Simulation summary

Ni<sub>6</sub>IrCoGe<sub>4</sub>Si<sub>4</sub> in Pm / LDA (remark: doubtful: it includes the strain energy of another functional's geometry) / E<sub>form</sub>: -0.5 eV/atom
ZnHgSSe in R3m, (11-20) surface, 8.1 Å film / PBE0@PBE / theoretical direct band gap: 2.817 eV
NaNbO<sub>3</sub> (sodium niobate) in R3c / PBE / theoretical direct band gap: 2.596 eV [observed: NaNbO3 (Pbcm): smallest direct gap 4.45 eV (295 K, spectroscopic ellipsometry)]
NiFe, (110) film, about 9 Å thick ({100} on the underlying cubic axes), with Cu for the outermost Fe / PBE / avg. NN distance r<sub>NN</sub>: 2.479 Å / z<sub>max</sub> − z<sub>min</sub> of the atomic positions: 7.212 Å / nearest-neighbor distance between a substituted site and the rest of the film: 2.525 Å
rutile-type silica(110) surface, 8.9 Å film / PBEsol / ionization potential (IP): 7.7 eV [observed: SiO2 (amorphous): ionisation energy 9.4 eV]
Al<sub>2</sub>CS in R3m / PBEsol / unit-cell edge length a: 3.433 Å / lattice constant c: 18.04 Å / mass density: 2.653 g/cm3 / avg. NN distance r<sub>NN</sub>: 2.034 Å / average distance between S and its 4 nearest neighbours: 2.373 Å
vacancy-ordered double perovskite cesium hexachlorostannate, Sc dopant on a Sn site (ScSn), 1 in 4 / r²SCAN / net spin magnetic moment per cell: 1 Bohr magnetons / maximum local spin moment: 0.108 Bohr magnetons
NiS in P42/mmc, (101) surface, 11.4 Å film / PBEsol / vacuum work function: 5.3 eV
PbLi<sub>2</sub>GeS<sub>4</sub> in I-42m, neutral Li vacancy defect (VLi), 32-atom cell, from the pure elements / PET-OMat-S (machine-learned potential) / energy of formation: 3.0 eV
Cu<sub>2</sub>Mg in Fd-3m, neutral interstitial O atom (O<sub>i</sub>), 24-atom cell, Cu-rich / SevenNet-l3i5 (machine-learned potential) / energy of formation: -1.8 eV
Ta<sub>3</sub>HfO<sub>8</sub> in Pmmm / PBEsol / N(E) within ~0.4 eV of E<sub>F</sub>: 0.389 states/eV per atom
Ga<sub>2</sub>InAlP<sub>3</sub>As in Pm / PBE / theoretical E<sub>gap</sub>: 0.9 eV
TaNbMoP3 in Amm2 / r²SCAN / E<sub>form</sub>: -0.9 eV/atom
B2 ScAl in Pm-3m / LDA (VWN) / N(E) within ~0.4 eV of E<sub>F</sub>: 0.503 states/eV per atom
AlB2-type MnB2 in P6/mmm / PBE / N(E) within ~0.4 eV of E<sub>F</sub>: 0.252 states/eV per atom / maximum local spin moment: 2.343 Bohr magnetons [observed: ordered moment 2.6 μB (for Mn, by neutron diffraction)]
NbTaC<sub>2</sub> in P-6m2 / PBE / unit-cell edge length a: 3.712 Å / lattice constant c: 4.426 Å
NbTaN<sub>2</sub>(11-20) surface in P-6m2, 5.9 Å film / PBE / vacuum work function: 4.2 eV
GaIn<sub>2</sub>N<sub>3</sub> in P3m1, neutral Ga vacancy defect (VGa) (site 1 of 2), 36-atom cell / HSE06 / net spin magnetic moment per cell: 2.994 Bohr magnetons / maximum local spin moment: 0.530 Bohr magnetons
GaInAsP in Pmn2<sub>1</sub> / r²SCAN (remark: doubtful: it includes the strain energy of another functional's geometry) / E<sub>form</sub>: -0.4 eV/atom
B1 vanadium carbide(001) surface, 4.2 Å film / PBE / vacuum work function: 3.9 eV [observed: VC (Fm-3m): work function 3.85 eV (298 K)]
cubic rubidium borohydride(001) surface in F-43m, 17.4 Å film / HSE06 / theoretical E<sub>gap</sub>: 6.7 eV
monoclinic Ga$_{2}$AlInO$_{6}$ (gallium aluminum indium oxide) in Cm, monoclinic / PBEsol / mass density: 5.586 g/cm3 / avg. NN distance r<sub>NN</sub>: 1.858 Å / unit-cell edge length a: 12.53 Å / cell length b: 3.110 Å / lattice constant c: 5.904 Å / cell angle beta (conventional cell): 102.9 degrees
MoSeTe in R3m / HSE06@PBE / theoretical direct band gap: 1.821 eV
CdZnO2 in Cm, (010) surface, 8.5 Å film / r²SCAN / ionization potential (IP): 5.9 eV
CrWS<sub>2</sub>Se<sub>2</sub> in P3m1, under -2% of biaxial strain in the (0001) plane / PBE+D3(BJ) / unit-cell edge length a: 3.097 Å / lattice constant c: 12.41 Å
WTaC2 in P-6 / PBEsol / volume per atom: 11 Å³ per atom
In2AlAsSb2 in P3m1, neutral As-on-In antisite (next to 1 As and 3 Sb), under +2% of biaxial strain in the (0001) plane (on the ordered crystal's own axes), 24-atom cell, from the pure elements / PET-OMat-S (machine-learned potential) / energy of formation: 1.1 eV
CsCl-type RuAl / RPBE / N(E) within ~0.4 eV of E<sub>F</sub>: 0.778 states/eV per atom
GaIn<sub>2</sub>Sb<sub>3</sub> in Imm2 / PET-OMAD-S (machine-learned potential) / Debye temperature derived from elastic moduli: 205.3 K
Sc<sub>2</sub>GeSiO<sub>7</sub> in Cm / PBEsol / cell length b: 8.612 Å / lattice constant c: 4.823 Å / mass density: 3.824 g/cm3 / avg. NN distance r<sub>NN</sub>: 1.753 Å / cell angle beta (conventional cell): 102.4 degrees / average distance between Sc and its 6 nearest neighbours: 2.120 Å
Sn<sub>2</sub>Pb<sub>6</sub>Se<sub>3</sub>Te<sub>5</sub> in Amm2 / GFN1-xTB (tight binding) / volume per atom: 27 Å³ per atom
GaS (gallium(II) sulfide) in P-6m2 / HSE06@PBE / theoretical E<sub>gap</sub>: 2.4 eV [observed: GaS (beta polytype, hexagonal, P63/mmc): band gap 2.59 eV (77 K)]